First-principles data

monoclinic Sr₄Al₂Ge₂AsP in No. 6 by DFT (PBEsol) => V/N 28 A^3/atom
beta-Pt₂Si by r2SCAN meta-GGA => V/N 15 A^3/atom [observed: Pt2Si (I4/mmm): volume 15.49 Å³/atom (diffraction)]
cubic TiRu₃ in No. 221 by PBEsol+SOC => V/N 14 A^3/atom
Pb7SnS6Se2 in P2/m by MACE-MPA-0 (machine-learned potential) => V/N 28 A^3/atom
orthorhombic Pb₂HgS₃ in No. 71 by PET-OMat-S (machine-learned potential) => V/N 25 A^3/atom
monoclinic MgCo₂O₃ in No. 12 by rigid-ion Morse (force field) => V/N 10 A^3/atom
tetragonal AuCu₂Li in No. 119, (110) plane strained biaxially by +1.6% by vdW-DF3-opt1 => V/N 13 A^3/atom
tetragonal VCo₂Pt in No. 123 by DFT (PBEsol) => V/N 12 A^3/atom
tetragonal Ta₄Nb₃W in No. 123 by PET-OMAD-S (machine-learned potential) => V/N 17 A^3/atom
CaPbSn2O6 in Fm-3m by DFT (PBEsol) => V/N 13 A^3/atom
trigonal BeZn₂Se₂Te in No. 156, (101̄0) plane strained biaxially by +1.5% by DFT (PBEsol) => V/N 23 A^3/atom
γ-Cu₃Sn by DFT (PBEsol) => V/N 14 A^3/atom [observed: Cu3Sn (Cmcm): volume 14.28 Å³/atom (293 K, diffraction)]
Ba3ZnO4 in Amm2 by r2SCAN meta-GGA => V/N 22 A^3/atom
SrMgAl4 in F-43m by HSE12s => V/N 21 A^3/atom
hexagonal TiS₂ in No. 194 by DFT-LDA => V/N 18 A^3/atom [observed: TiS2 (C2/m): volume 39.12 Å³/atom (diffraction)]
monoclinic CdAsP in No. 5, at 1 GPa by SCAN+rVV10 => V/N 21 A^3/atom
tetragonal La₂Rh₄FeAs₃ in No. 115 by DFT (PBEsol) => V/N 18 A^3/atom
tetragonal HfGeS₄ in No. 88 by DFT (PBEsol) => V/N 19 A^3/atom
monoclinic Fr₄Mg₂Se₃O in No. 8 by PET-MAD-S 1.6 (machine-learned potential) => V/N 37 A^3/atom
monoclinic Rb₂AsSnH in No. 11 by DFT (PBEsol) => V/N 31 A^3/atom
Pt3O8 in R-3, -1% biaxial strain in the (0001) plane by PET-OMAD-S (machine-learned potential) => V/N 10 A^3/atom
trigonal HfZr₃Pb₂As₂ in No. 164, P3̄m1 ordered phase, 0% dissimilar pairs by PET-OMat-S (machine-learned potential) => V/N 23 A^3/atom
Ti3V2Hf3 in Immm by r2SCAN meta-GGA => V/N 18 A^3/atom
orthorhombic Pb₂Hg₂SeTe₃ in No. 25 by r2SCAN meta-GGA => V/N 30 A^3/atom